Simulation summary

Task: estimate the PBEsol result for trigonal Ga₅InSb₆ (P3m1).
Answer: V/N 29.6 Å³ per atom

Q: What does PBE give for monoclinic SnGeO₄ (P2/c) (under biaxial strain of -1% in the (001) plane)?
A: The V/N is 10.8 Å³ per atom.

Task: estimate the r²SCAN+rVV10 result for monoclinic In₅P₃Sb₂ (Cm) (under biaxial strain of +2.4% in the (001) plane).
Answer: V/N 29.6 Å³ per atom

Q: What does PBE give for hexagonal TaAs (P6₃mc)?
A: The V/N is 18.8 Å³ per atom.

Task: estimate the PET-OMat-S (machine-learned potential) result for antiperovskite Lu₃InN.
Answer: V/N 20.5 Å³ per atom
Measurements on it find a volume of 20.39 Å³/atom (diffraction).

Q: What does MACE-MPA-0+D3(BJ) (machine-learned potential) give for trigonal PbZn₅S₆ (P3m1)?
A: The V/N is 21.3 Å³ per atom.

Task: estimate the PBEsol result for wurtzite BP.
Answer: V/N 11.6 Å³ per atom
Experiment gives BP (F-43m) a volume of 11.77 Å³/atom (diffraction).

Task: estimate the PBEsol result for Ta2NbV3N6 (P-6) (+2% biaxial strain in the (0001) plane).
Answer: V/N 10.6 Å³ per atom

Q: What does LDA give for O3-NaCrO2 (R-3m) (remark: not the ground state)?
A: The V/N is 9.7 Å³ per atom.

Q: What does PBE give for orthorhombic Fe₃Pd₅ (Pmm2)?
A: The V/N is 14.3 Å³ per atom.

Task: estimate the PBEsol result for rhombohedral GeHfCSn (R3m).
Answer: V/N 19.6 Å³ per atom

Task: estimate the GFN1-xTB (tight binding) result for rhombohedral GaP (R3̄m) (under biaxial strain of +3.6% in the (0001) plane).
Answer: V/N 24.8 Å³ per atom
In experiments on unstrained GaP (F-43m), the volume is 20.24 Å³/atom (diffraction).

Q: What does PBE give for rhombohedral TaVMoC₂ (R3m) (uniaxial strain ε = +3% along [11̄00])?
A: The V/N is 11.7 Å³ per atom.

Q: What does GFN1-xTB (tight binding) give for wurtzite GaN (P63mc)?
A: The V/N is 13.0 Å³ per atom.
As measured, GaN (P63mc) has a volume of 11.52 Å³/atom (diffraction).

Q: What does PET-OMAD-S (machine-learned potential) give for monoclinic MgZnO₂ (Pm) (under biaxial strain of +2% in the (010) plane)?
A: The V/N is 12.1 Å³ per atom.

Q: What does PBE give for hexagonal MoWRu₄Co₂ (P6̄m2) (under biaxial strain of -2% in the (0001) plane)?
A: The V/N is 13.4 Å³ per atom.

Task: estimate the PBE+D3(BJ) result for trigonal Cd₂SSe (P3m1).
Answer: V/N 26.5 Å³ per atom

Q: What does r²SCAN+rVV10 give for hexagonal ScBN₂ (P6̄m2)?
A: The V/N is 14.6 Å³ per atom.

Q: What does PET-MAD-S 1.6 (machine-learned potential) give for Ga2NAs (Cm)?
A: The V/N is 16.5 Å³ per atom.

Q: What does PET-MAD-S 1.6 (machine-learned potential) give for layered LiCoO₂?
A: The V/N is 8.0 Å³ per atom.
When it is measured, the volume is 8.04 Å³/atom (298 K, diffraction).

Task: estimate the LDA result for tetragonal MgZnF₄ (I4₁/amd).
Answer: V/N 9.8 Å³ per atom

Task: estimate the r²SCAN+D4 result for hexagonal InBNAs (P6̄m2) (under 0.5 GPa).
Answer: V/N 19.2 Å³ per atom

Task: estimate the MACE-MPA-0 (machine-learned potential) result for monoclinic AuCu₂SbO₄ (P2/m).
Answer: V/N 13.8 Å³ per atom

Task: estimate the PBE result for monoclinic Pt₂ZnCoO₄ (P2/m) (under biaxial strain of -2% in the (100) plane).
Answer: V/N 11.0 Å³ per atom

Q: What does r²SCAN+D3(BJ) give for monoclinic W₂Nb₂Se₇Te (Pm)?
A: The V/N is 21.9 Å³ per atom.

Q: What does revPBE give for tetragonal RuAg (P4/mmm)?
A: The V/N is 16.0 Å³ per atom.

Task: estimate the MACE-MPA-0 (machine-learned potential) result for trigonal NbCo₂Cu (P3m1).
Answer: V/N 13.3 Å³ per atom

Q: What does PET-OMAD-S (machine-learned potential) give for GaBAs2 (P3m1)?
A: The V/N is 17.9 Å³ per atom.

Task: estimate the rev-vdW-DF2 result for monoclinic Cu₃GeO₄ (Cm) (under 6 GPa).
Answer: V/N 10.1 Å³ per atom

Q: What does PBEsol give for HfZrO4 (I-4m2)?
A: The V/N is 14.0 Å³ per atom.

Q: What does PBEsol give for NaScPd6O8 (Pm-3)?
A: The V/N is 11.5 Å³ per atom.

Task: estimate the PBE result for CdMn2ZnSe4 (Pm).
Answer: V/N 25.6 Å³ per atom